DFT results

HSEsol run on RbNa₂Be₃Sb₃ (P-62m) finished: volume = 25.3 Å³/atom
r²SCAN run on Ba₂Co₂O₅ (Cc) finished: volume = 14.6 Å³/atom
r²SCAN run on TcP₄ (P-1) finished: volume = 15.9 Å³/atom
r²SCAN run on rutile-type TaO₂ finished: volume = 11.7 Å³/atom; vs experimental value: TaO2 (I41/a): volume = 11.31 Å³/atom (diffraction)
r²SCAN+rVV10 run on HgIBr (P21) finished: volume = 35.6 Å³/atom
r²SCAN run on CrO₃ (Ama2) finished: volume = 14.7 Å³/atom; vs experimental value: volume = 14.71 Å³/atom (diffraction)
PBE0 run on CaSiF₆ (R-3) finished: volume = 15.1 Å³/atom
r²SCAN run on LaCo₃Si₂ (Imma) finished: volume = 14.1 Å³/atom
r²SCAN run on LaMn4Sn2 (P4/nmm) finished: volume = 21.4 Å³/atom
r²SCAN run on Nb₂O₃ (R-3) finished: volume = 13.7 Å³/atom
HSEsol run on ordered Cs₀.₅Rb₀.₅AuI₃ (Cm) finished: volume = 40.8 Å³/atom
GGA-PBEsol run on LiCo₂H₂ (P-3m1) finished: volume = 7.2 Å³/atom
r²SCAN run on YIr (P6₃/mmc) finished: volume = 22.6 Å³/atom; vs experimental value: YIr (Pm-3m): volume = 19.65 Å³/atom (diffraction)
r²SCAN run on CeNi₅Ge₃ (Cmcm) finished: volume = 14.7 Å³/atom
r²SCAN+D4 run on B₄H₄S₆ (P-1) finished: volume = 17.2 Å³/atom
GGA-PBE run on BaNdV₂O₆ (Fm-3m), spin-restricted finished: volume = 11.9 Å³/atom
GGA-PBE run on LaLu(BO3)2 (P21/m) finished: volume = 12.0 Å³/atom
r²SCAN+rVV10 run on Cs2O (Pnnm) finished: volume = 31.2 Å³/atom; vs experimental value: Cs2O (R-3m): volume = 33.10 Å³/atom (diffraction)
GGA-PBE run on Li₂ScGe (Fm-3m) finished: volume = 15.4 Å³/atom
HSE run on PbFeO(BO₃) (Pnma) finished: volume = 13.4 Å³/atom; vs experimental value: volume = 12.39 Å³/atom (293 K, diffraction)
r²SCAN run on Mg2Mn3Ni8Sn3 (Pm-3m) finished: volume = 13.6 Å³/atom
GGA-PBE run on V₅Re₂B₈ (Immm) finished: volume = 9.1 Å³/atom
HSE run on Na₂SO₃ (P-3) finished: volume = 13.3 Å³/atom; vs experimental value: volume = 13.10 Å³/atom (diffraction)
r²SCAN run on Rh₃Tl₂Pb (P6/mmm) finished: volume = 20.8 Å³/atom
r²SCAN+rVV10 run on AgIrF6 (R-3) finished: volume = 13.6 Å³/atom
r²SCAN run on LuYSnI₂ (P2/m) finished: volume = 35.9 Å³/atom
r²SCAN+U run on Li₃AlMo₂O₆ (P1) finished: volume = 9.5 Å³/atom
HSEsol run on monoclinic NaSbS2 (C2/c) finished: volume = 23.6 Å³/atom; vs experimental value: NaSbS2 (P-1): volume = 23.95 Å³/atom (diffraction)
GGA-PBE run on FeTaO₄ (P2/c) finished: volume = 11.2 Å³/atom
r²SCANh run on Ac₂TiO₂N₂ (I4/mmm) finished: volume = 14.9 Å³/atom
PBE0 run on KSbF₆ (F-43m) finished: volume = 20.6 Å³/atom
GGA-PBE run on ZrNI (Pmmn) finished: volume = 27.4 Å³/atom